First-principles data

At the DFT (PBEsol) level, monoclinic Ti4W3IrSi8 (Pm, No. 6) (12 GPa) shows a computed VBM–CBM gap of 0.0 eV.
At the B3LYP level, BiVO4 (P4/nbm) (+2.4% uniaxial strain along [100], other dimensions held) shows a computed VBM–CBM gap of 2.8 eV.
According to PBE0@PBE, antifluorite lithium oxide has a computed VBM–CBM gap of 7.3 eV. Experiment gives Li2O (Fm-3m) a band gap of 8.0 eV.
According to GFN1-xTB (tight binding), orthorhombic SnSi7 (Amm2, No. 38) ((001) in-plane biaxial strain of +2%, no out-of-plane cell relaxation) has a computed VBM–CBM gap of 0.0 eV.
According to HSE06@PBE, rhombohedral AgNbO3 (silver niobate) (R-3, No. 148) (with the lattice vectors of NaNbO3) has a computed VBM–CBM gap of 4.2 eV. In the lab, unstrained AgNbO3 (phase not stated) shows a band gap of 2.9 eV.
According to DFT (PBEsol), ZrHfC2 (Pmmn) (on the lattice of ZrTiC2) has a computed VBM–CBM gap of 0.0 eV.
At the HSE06@PBE level, moissanite-6H (silicon carbide) (initial space group P63mc, form 2) shows a computed VBM–CBM gap of 2.9 eV. Measurements on it find a band gap of 3.02 eV (6H, 298 K).
According to HSE06@PBE, tetragonal AlBN2 (P-4m2, No. 115) (-1% (100) biaxial strain) has a computed VBM–CBM gap of 4.3 eV.
According to r2SCAN+D3(BJ), orthorhombic MgCd2SnO4 (Amm2, No. 38) (ε = +2% along [010], all other strain components zero) has a computed VBM–CBM gap of 1.0 eV.
At the HSE06@PBE level, β-BiI (C2/m) (+1.2% biaxial strain in the (100) plane) shows a computed VBM–CBM gap of 1.0 eV. As measured, BiI (C2/m) has a band gap of 0.12 eV (at 316 K, by angle-resolved photoemission, on a single crystal).
According to DFT (PBEsol), cubic dicalcium stannide has a computed VBM–CBM gap of 0.6 eV. Experiment gives Ca2Sn (Pnma) a band gap of 0.9 eV (298 K, from conductivity slope or optical absorption edge, not stated which).
According to r2SCAN+D3(BJ), rock-salt SrS (Fm-3m) has a computed VBM–CBM gap of 2.9 eV. When it is measured, the band gap is 4.1 eV (298 K).
At the r2SCAN+rVV10 level, calcite-type scandium borate shows a computed VBM–CBM gap of 4.8 eV.
At the DFT (PBEsol) level, CdZn2SSe2 (P3m1) (at 0.5 GPa) shows a computed VBM–CBM gap of 1.1 eV.
According to HSE06@PBE, anti-K2NiF4-type Ca4P2O has a computed VBM–CBM gap of 2.2 eV.
At the PBE0 level, wurtzite gallium nitride (P63mc, No. 186) shows a computed VBM–CBM gap of 3.9 eV. Experiment gives it a band gap of 3.4 eV (hexagonal).
According to r2SCAN0, cubic Li3P (lithium phosphide) (Fm-3m, No. 225) has a computed VBM–CBM gap of 3.2 eV.
At the hybrid DFT (HSE06) level, rhombohedral BiMn2ScO6 (R3, No. 146) (-0.8% (0001) biaxial strain) shows a computed VBM–CBM gap of 0.7 eV.
At the GW (G0W0 from PBE) level, h-boron nitride (under +3.38% shear between [11-20] and [1-100]) shows a computed VBM–CBM gap of 5.1 eV. Experiment gives unstrained BN (hexagonal, P63/mmc) a band gap of 6.0 eV (direct).
At the GW (G0W0 from PBEsol) level, CuAu-type InGaP2 shows a computed VBM–CBM gap of 1.7 eV. When InGaP2 (alloy, F-43m) is measured, the band gap is 1.9 eV (295 K).
At the DFT (PBE) level, hexagonal LaCl3 (P63/m) (-1.6% biaxial strain in the (0001) plane) shows a computed VBM–CBM gap of 3.8 eV. In experiments on unstrained LaCl3 (P63/m), the band gap is 7.0 eV.
According to hybrid DFT (HSE06), Ga2CO (R3m) has a computed VBM–CBM gap of 0.0 eV.
According to rev-vdW-DF2, monoclinic TaSi3C4 (Pm, No. 6) has a computed VBM–CBM gap of 0.0 eV.
At the WC level, cubic YAu2Tl (Fm-3m, No. 225) shows a computed VBM–CBM gap of 0.0 eV.